At the HSE06@PBE level, Ge$_{3}$Sn$_{3}$N$_{8}$ in R$\bar{3}$m (biaxially strained by +1% in the (11$\bar{2}$0) plane) shows a theoretical band gap of 1.50 eV.
At the r2SCAN level, BaMnIrAs2 in I-4m2 shows a theoretical band gap of 0.00 eV.
At the RPBE+D3 level, In$_{2}$Mg$_{2}$O$_{5}$ in C2/m shows a theoretical band gap of 1.89 eV.
At the PBE level, PdIrSi$_{2}$ in Pmc2$_{1}$ (constrained to the IrNiSi$_{2}$ lattice) shows a theoretical band gap of 0.00 eV.
At the PBE0 level, Ga$_{5}$As$_{4}$Sb in R3m (+2.4% strain applied along the [0001] axis) shows a theoretical band gap of 0.92 eV.
At the PBEsol level, InTe2 in P-3m1 (-2% biaxial strain in the (001) plane) shows a theoretical band gap of 0.00 eV.
According to PBE, TlAuSeTe in P3m1 (P = 2 GPa) has a theoretical band gap of 0.00 eV.
At the GW (G0W0 from PBE) level, Ga$_{3}$InS$_{4}$ in P3m1 shows a theoretical band gap of 2.21 eV.
According to LDA, MoTa in Cmmm (sheared by +3.6% between the [100] and [010] axes) has a theoretical band gap of 0.00 eV.
Experiment gives InF3 (R-3c) a band gap of 8.2 eV. According to GLLB-SC, InF$_{3}$ in R$\bar{3}$c has a theoretical band gap of 7.89 eV.
At the PBE+D3(BJ) level, Ga$_{3}$P$_{2}$As in P3m1 shows a theoretical band gap of 1.31 eV.
According to PBEsol, PdCo$_{2}$HfSi$_{4}$ in Pm has a theoretical band gap of 0.00 eV.
When AlGaO3 (alloy, R-3c) is measured, the band gap is 6.45 eV (film, XPS energy-loss onset). According to HSE06@PBE, AlGaO$_{3}$ in Pmn2$_{1}$ has a theoretical band gap of 4.34 eV.
Measurements on unstrained SiC (2H, P63mc) find a band gap of 3.33 eV (indirect, exciton gap). According to HSE06@PBE, wurtzite SiC (-1% strain applied along the [1$\bar{1}$00] axis) has a theoretical band gap of 3.12 eV.
At the SCAN level, Be$_{4}$TeO$_{7}$ in F$\bar{4}$3m shows a theoretical band gap of 2.06 eV.
According to r2SCAN, Sn$_{2}$Ag$_{3}$Co$_{3}$ in R3m has a theoretical band gap of 0.00 eV.
Measurements on unstrained SrS (face-centred cubic, Fm-3m) find a band gap of 4.3 eV. At the PBEsol level, rock salt SrS (+2% strain applied along the [001] axis) shows a theoretical band gap of 2.31 eV.
At the HSE06@PBE level, ZrHfS$_{4}$ in Pmmn shows a theoretical band gap of 1.82 eV.
When unstrained PbTe (Fm-3m) is measured, the band gap is 0.3 eV (298 K). According to HSE06@PBE, rock-salt PbTe in Fm-3m (+1% uniaxial strain along [001]) has a theoretical band gap of 1.16 eV.
According to HSE06@PBE, CdMgTe$_{2}$ in P3m1 has a theoretical band gap of 2.22 eV.
At the HSE06@PBE level, AlGa$_{3}$Sb$_{4}$ in Amm2 shows a theoretical band gap of 1.00 eV.
According to HSE06, ZnHgCdSe$_{3}$ in Imm2 has a theoretical band gap of 1.18 eV.
According to HSE06, GeGa$_{2}$Sb$_{2}$Se$_{7}$ in P3m1 has a theoretical band gap of 0.39 eV.
According to HSE06, ZnAu$_{2}$SiS$_{4}$ in I$\bar{4}$2m has a theoretical band gap of 1.44 eV.
At the PBE level, Ga$_{2}$InAs$_{3}$ in I$\bar{4}$m2 (biaxially strained by +1.2% in the (001) plane) shows a theoretical band gap of 0.00 eV.
Measurements on NaCl (Fm-3m) find a band gap of 8.75 eV. According to HSE06@PBE, NaCl in P63/mmc has a theoretical band gap of 5.64 eV.
At the HSE06 level, GaIn$_{2}$As$_{3}$ in I$\bar{4}$m2 (biaxially strained by -0.8% in the (001) plane) shows a theoretical band gap of 0.37 eV.
At the HSE06 level, PtSTe in P$\bar{6}$m2 shows a theoretical band gap of 0.00 eV.
In the lab, PbBr2 (Pnma) shows an optical gap of 3.97 eV (8 K, polarized reflectance). At the GW (G0W0 from PBE) level, PbBr$_{2}$ in Cmce (remark: doubtful: a label or description may not fit the structure that was computed) shows a theoretical band gap of 3.66 eV.
According to HSE06@PBE, AlInO$_{3}$ in R32 has a theoretical band gap of 4.37 eV.
According to HSE06@PBE, GaCl$_{2}$ in Pnna (biaxially strained by -1.5% in the (001) plane) has a theoretical band gap of 4.47 eV.
According to PBE, Zn$_{4}$S$_{2}$SeTe in P3m1 (30% unlike-species pairs, P3m1 ordering) has a theoretical band gap of 0.36 eV.